With PET-OMAD-S (machine-learned potential), we obtain for BeTe5Zn4 (space group I-4m2, No. 119) (remark: without LO-TO splitting) a highest zone-center phonon of 463 cm⁻¹. Calculations on tantalum (Ta) (space group Im-3m, No. 229) (at p = 10 GPa) with PBE yield a volume of 17.4 Å³ per atom. Experimentally, Ta (Im-3m) at ambient pressure has a volume of 18.01 Å³/atom (diffraction). Calculations on a two-dimensional (2D) nanosheet of lead(II) oxide (PbO) (constrained to the SnO lattice) with PBEsol yield an ionization energy of 4.97 eV. Calculations on CdSnO2 (space group P21/m) with LDA yield a formation energy of -1.20 eV per atom. With MACE-MPA-0+D3(BJ) (machine-learned potential), we obtain for Ba2O6PbZr (space group Fm-3m, No. 225) (remark: without LO-TO splitting) a highest zone-center phonon of 730 cm⁻¹. With PBE, we obtain for SnSO5 (space group Pnma) (remark: without LO-TO splitting) a highest zone-center phonon of 1214 cm⁻¹. Calculations on Hg2Ti3Zr3 (space group R32, No. 155) with LDA yield a lattice constant a of 7.469 Å, a lattice constant c of 9.177 Å, a density of 9.198 g/cm³, a mean distance to the nearest neighbour of 2.711 Å, a shortest distance from Zr to its first shell of neighbours of 2.643 Å and a longest distance from Zr to its first shell of neighbours of 3.275 Å. With PBE, we obtain for AgF2Li (space group Pmn2_1, No. 31) a volume of 13.6 Å³ per atom. Calculations on Cs2PdC2 (space group P-3m1) with PET-OMAD-S+D3(BJ) (machine-learned potential) yield a volume of 26.9 Å³ per atom. Measurements on Cs2PdC2 (P-3m1) find a volume of 29.02 Å³/atom (diffraction). With rev-vdW-DF2, we obtain for PdPtSe4 (space group P2_1/c, No. 14) a lattice constant a of 5.788 Å, a lattice constant b of 5.924 Å, a lattice constant c of 7.794 Å, a density of 7.673 g/cm³, a mean distance to the nearest neighbour of 2.448 Å and a β of the conventional cell of 90.58 °. With vdW-DF-cx, we obtain for CdMg2O6Zn3 (space group Cm, No. 8) a formation energy of -1.88 eV per atom. With PBEsol, we obtain for AsGa3NP (space group P3m1, No. 156) (constrained to the Al3NPAs lattice) a density of states within about 0.2 eV of the Fermi level of 0.083 states/eV per atom, a shear modulus (Hill average) of 45.54 GPa, a Young's modulus (Hill average) of 118.4 GPa, an elastic constant C11 of 155.7 GPa, an elastic constant C12 of 69.93 GPa and an elastic constant C13 of 57.94 GPa. With PBEsol, we obtain for Ca3Zr3Sn2C2 (space group P-4m2) a density of states within about 0.2 eV of the Fermi level of 0.501 states/eV per atom. With PBEsol, we obtain for AlCo4Fe2In (space group R-3m, No. 166) (+3.6% isotropic strain within the (0001) plane) a magnetic moment of 1.26 μB per atom. With MACE-MPA-0 (machine-learned potential), we obtain for Ge5N8Sn (space group R-3m, No. 166) a volume of 10.8 Å³ per atom. With r²SCAN+rVV10, we obtain for B2FeRe2 (space group P4/mbm, No. 127) (remark: doubtful: it includes the strain energy of another functional's geometry) a formation energy of -0.15 eV per atom. Calculations on a two-dimensional (2D) nanosheet of S3Se3Sn2Ti with PET-MAD-S 1.6+D3(BJ) (machine-learned potential) yield a formation energy of -0.72 eV per atom. Calculations on BiNa6Sb (space group P-6m2, No. 187) (+1% uniaxial strain parallel to [1-100]) with LDA yield an energy relative to the unstrained cell of 0.320 meV/atom and a uniaxial stress, positive in tension of 0.339 GPa. With PBEsol, we obtain for FeHSe2 (space group Pnnm, No. 58) (+0.8% isotropic strain within the (001) plane) a volume of 13.8 Å³ per atom. With PBE, we obtain for alpha-cristobalite silica a shear modulus (Hill average) of 41.27 GPa, a Young's modulus (Hill average) of 64.15 GPa, an energy relative to the P3221 structure of -7.69 meV/atom, a longitudinal speed of sound in a polycrystal of 5.679 km/s and a transverse speed of sound in a polycrystal of 4.366 km/s. As measured, it has a shear modulus of 39.1 GPa (low cristobalite) and a Young's modulus of 65.2 GPa (Hill average of Brillouin-scattering elastic constants). As measured, SiO2 (amorphous) has a transverse speed of sound of 3.76 km/s. As measured, SiO2 (quartz, P3121) has a longitudinal speed of sound of 5736 m/s. Calculations on Mo4Se7Te (space group Cm, No. 8) (+2% uniaxial strain parallel to [001]) with HSE06@PBE yield a calculated smallest direct gap of 1.522 eV. With PBEsol, we obtain for Cu4S4Ti (space group I-42m, No. 121) (-3% isotropic strain within the (001) plane) a strain normal to the (001) plane of 3.367 %. Calculations on BiHg2I (space group P3m1, No. 156) with WC yield a calculated band gap of 0.00 eV. With RPBE, we obtain for hafnium titanate (HfTiO4) (space group I4_1/a, No. 88) (remark: doubtful: it includes the strain energy of another functional's geometry) an energy relative to the P-4m2 structure of -114.2 meV/atom.